According to optB88-vdW, CaCd₄Se₄Te [Cm, No. 8] has an atomic volume of 25.7 Å³/atom.
At the r2SCAN+rVV10 level, KAg₂VO₄ [I-42m, No. 121] (remark: doubtful: it relaxed to a cell whose proportions differ from the given one's by over 8%) shows an atomic volume of 14.8 Å³/atom.
At the MS1 level, Mg₂Cd₃S₅ [R3m, No. 160] (-0.75% biaxial strain in the (0001) plane) shows an atomic volume of 24.3 Å³/atom.
At the GGA-PBEsol level, SiC₂N₄ [Pn-3m, No. 224] (at 3 GPa) shows an atomic volume of 20.6 Å³/atom.
According to r²SCAN, PtNiAl₂ [Cm, No. 8] has an atomic volume of 13.4 Å³/atom.
At the r²SCAN level, TaRhNiMn [I-4m2] shows an atomic volume of 13.9 Å³/atom.
At the GGA-PBEsol level, Ta₂NbWRu₂ [Cmmm, No. 65] (+3% uniaxial strain along [001]) shows an atomic volume of 15.9 Å³/atom.
According to mBEEF, RbNa₂H₃ [Immm, No. 71] (+0.75% uniaxial strain along [001]) has an atomic volume of 19.1 Å³/atom.
At the GGA-PBEsol level, CoPt2Fe2 [I4mm] shows an atomic volume of 12.8 Å³/atom.
According to HISS, Ta₃Tl [P4/mmm, No. 123] has an atomic volume of 18.7 Å³/atom.
According to r²SCAN, TaCo₃Al₂ [P4/mmm, No. 123] has an atomic volume of 12.1 Å³/atom.
At the PET-OMat-S (machine-learned potential) level, alpha-Al₄SiC₄ (+1.5% uniaxial strain along [11-20]) shows an atomic volume of 11.5 Å³/atom. Measurements on unstrained Al4SiC4 (P63mc) find a volume of 11.20 Å³/atom (298 K, diffraction).
According to r2SCAN+D3(BJ), Sr₂AuO₂I [R-3m, No. 166] has an atomic volume of 24.5 Å³/atom.
According to HSE12, YZr₂Al [P4/mmm, No. 123] has an atomic volume of 22.6 Å³/atom.
According to GGA-PBEsol, Sn₃Ge₂Si [Imm2, No. 44] has an atomic volume of 27.8 Å³/atom.
At the HSE level, Na₂LiRhH₆ [P-3m1, No. 164] (+0.8% biaxial strain in the (0001) plane) shows an atomic volume of 11.9 Å³/atom.
According to HSE06+D3(BJ), HfSeTe [P3m1, No. 156] has an atomic volume of 26.0 Å³/atom.
At the HSE level, CsRbLi₂Cl₄ [Amm2, No. 38] shows an atomic volume of 28.7 Å³/atom.
According to GGA-PBEsol, Hf₂TiMnAl₃ [P6mm, No. 183] (+2% uniaxial strain along [11-20]) has an atomic volume of 16.5 Å³/atom.
At the optB88-vdW level, SnGe8Si3 [P3m1] shows an atomic volume of 24.3 Å³/atom.
According to HSE, Ga₂Al₄N₃As₃ [Pmm2, No. 25] has an atomic volume of 15.7 Å³/atom.
At the PET-OMat-S (machine-learned potential) level, CaZn₂GaSi [I4mm, No. 107] shows an atomic volume of 18.7 Å³/atom.
At the HSE level, In₂GaAlSe₄ [C2, No. 5] shows an atomic volume of 28.6 Å³/atom.
According to HSE, YBS₃ [C2/m, No. 12] (+1.5% biaxial strain in the (001) plane) has an atomic volume of 18.4 Å³/atom.
At the HSE12s level, La₃Y₂LuSe₃S₃ [Cm, No. 8] shows an atomic volume of 24.2 Å³/atom.
At the MACE-MPA-0 (machine-learned potential) level, CaCuN [P42/mmc] shows an atomic volume of 15.4 Å³/atom.
At the MACE-MPA-0 (machine-learned potential) level, BaMgO₂ [P4/nmm, No. 129] (at 12 GPa) shows an atomic volume of 14.1 Å³/atom.
According to LDA, Ba₂ScHfO₆ [Fm-3m, No. 225] has an atomic volume of 14.0 Å³/atom.
At the GGA-PBEsol level, Na₂InNbO₄ [I-42m, No. 121] shows an atomic volume of 16.2 Å³/atom.
At the GGA-PBEsol level, CuAu-ordered GaAlN2 [P-4m2] (at 8 GPa) shows an atomic volume of 10.5 Å³/atom.
According to N12, Ga₂BN₂P [Imm2, No. 44] (+2% uniaxial strain along [001]) has an atomic volume of 11.4 Å³/atom.
According to r²SCAN, Cd₂Hg₅Te₇ [R3m, No. 160] has an atomic volume of 35.4 Å³/atom.